[MACE-MPA-0 (machine-learned potential)] Au4In5Sn3 in I-42m, No. 121: bulk modulus = 59 GPa
[HSE] Ag9Cu3Sn4 in Pm, No. 6 (remark: doubtful): density of states within about 0.4 eV of the Fermi level = 0.246 states/eV per atom
[B3PW91] enargite-type copper selenophosphate: theoretical widest gap near the Fermi level = 1.365 eV, theoretical gap between filled and empty levels = 1.365 eV [lab value: band gap 1.35 eV (optical band gap)]
[GGA-PBEsol] AlGa5Y in P4/mmm, No. 123: density of states within about 0.4 eV of the Fermi level = 0.384 states/eV per atom
[r²SCAN] CuCNS in P63mc, B substituting for Cu, 1 in 8: lattice constant a = 3.766 Å, lattice constant c = 10.83 Å, mean distance from the doped site to its nearest neighbour = 1.364 Å, change in volume per atom = -1.966 %
[GGA-PBEsol] YGa4Al in Pmma, neutral Ga vacancy (next to 4 Al, 6 Ga and 2 Y), 48-atom cell: density of states within about 0.4 eV of the Fermi level = 0.376 states/eV per atom
[GGA-PBEsol] PdS4Zr2 in I41/amd, No. 141, neutral point defect V(S), 28-atom supercell: mean outward shift of the defect site's first shell of neighbours = 0.733 Å
[GGA-PBEsol] As4Au2La3, (010)-cut slab, approximately 8 Å thick, indexed in the ordered unit cell, with P on the outermost As sites: work function = 3.8 eV
[LDA] Ge2ScY2(100) surface in P4/mbm, No. 127, t_film = 7.3 Å: density of states within about 0.2 eV of the Fermi level = 1.279 states/eV per atom
[BEEF-vdW] Al3In9P2Sb10 in Cm, No. 8 (remark: doubtful: it includes the strain energy of another functional's geometry): energy of mixing from In6PSb5 and Al6PSb5 in the Pmm2 structure = 5.766 meV/atom
[HSE] S3SeV5 in Cm, No. 8 (remark: doubtful: it includes the strain energy of another functional's geometry): formation energy = -1.0 eV per atom
[r²SCAN] Pb8S4Se3Te in P-1, No. 2: lattice constant a = 4.329 Å, lattice constant b = 7.486 Å, lattice constant c = 15.01 Å
[r²SCAN+D3(BJ)] AsSb2Se2 in C2/m, No. 12, two-dimensional crystal, 2L: electron affinity = 3.8 eV
[GGA-PBEsol] Al12Ru(001) surface in Im-3, No. 204, t_film = 3.7 Å: work function = 4.1 eV
[r²SCAN+D3(BJ)] CuNb2Se6 in C2/m, No. 12: mean spacing of the layers = 6.233 Å
[BEEF-vdW] Fe6Ni2PdPt in P4mm, No. 99: net magnetic moment = 1.9 μB per atom
[HSE] bismuth orthotantalate in Pnc2, No. 30, point defect Ga(Bi), 1 out of 4: theoretical widest gap near the Fermi level = 4.368 eV, theoretical gap between filled and empty levels = 4.368 eV [lab value: undoped BiTaO4 (phase not stated): band gap 2.6 eV]
[GGA-PBEsol] SrPd4Si in Pmma, neutral Sr vacancy, 24-atom cell: density of states within about 0.4 eV of the Fermi level = 0.413 states/eV per atom
[HSE] CoZnZr(10-10) surface in P-62m, No. 189, t_film = 5.9 Å: density of states within about 0.2 eV of the Fermi level = 0.594 states/eV per atom
[MACE-MPA-0 (machine-learned potential)] Pb6STeSe4 in Cm: formation energy = -0.5 eV per atom
[HSE] Al5P4Sb(010) surface in Cm, No. 8, t_film = 4.0 Å: mean distance to the nearest neighbour = 2.320 Å, distance between the film's outermost nuclei = 3.350 Å, shortest distance between two atoms = 2.283 Å
[HSE] In5GaN6 in R3, P substituting for N (site 4 of 4), 1 in 12 (remark: doubtful: it includes the strain energy of another functional's geometry): substitution energy = 0.6 eV
[PET-OMat-S (machine-learned potential)] CuGaNSr in P4/nmm, No. 129: shear modulus (Hill average) = 28.82 GPa, Young's modulus (Hill average) = 76.69 GPa, elastic constant C11 = 104.6 GPa, elastic constant C12 = 52.81 GPa, elastic constant C13 = 56.72 GPa, elastic constant C33 = 147.9 GPa
[HSE] Ag2BiSbSe4 in Imma, No. 74: theoretical smallest direct gap = 1.455 eV
[r²SCAN] Cr3FeMo2 in R-3m, No. 166, neutral point defect C(i), 24-atom supercell: density of states within about 0.4 eV of the Fermi level = 1.044 states/eV per atom
[HSE] O6PbSrTi2 in C2/m, No. 12, neutral point defect V(Pb), 40-atom supercell: mean outward shift of the defect site's first shell of neighbours = 0.223 Å, largest shift of a host atom = 0.519 Å
[HSE] AuBa2NRh in P4/mmm, No. 123: volume = 25 Å³ per atom
[r²SCAN] LaPd4AlIn in I-4m2: volume = 18 Å³ per atom
[HSE12s] titanium digermanide, (0001)-cut slab, film thickness ~11 Å: density of states within about 0.2 eV of the Fermi level = 0.439 states/eV per atom
[HSE] CTaTiZn, (11-20)-cut slab, approximately 9 Å thick, indexed in the ordered unit cell, with Zr on the outermost Ti sites: work function = 2.9 eV
[r²SCAN+SOC] HfPd2Au in P4/mmm, (110) surface, 12.1 Å film: work function = 4.6 eV
[PET-MAD-S 1.6 (machine-learned potential)] PbN3Br in Pnma, (010) surface, 8.4 Å film: surface energy = 0.2 J/m²